We ran DFT-r2SCAN on Ga2Al3N5 (space group I4/mmm) (+3.6% shear strain between [110] and [001]) and found that its theoretical smallest direct gap is 3.260 eV. Measurements on Al0.6Ga0.4N (alloy, wurtzite, P63mc) find a band gap of 4.72 eV (film, 295 K, optical transmission).
When rhombohedral LuLiS2 (space group R-3m, No. 166) is calculated with vdW-DF2, the electron effective mass is 0.50 electron masses.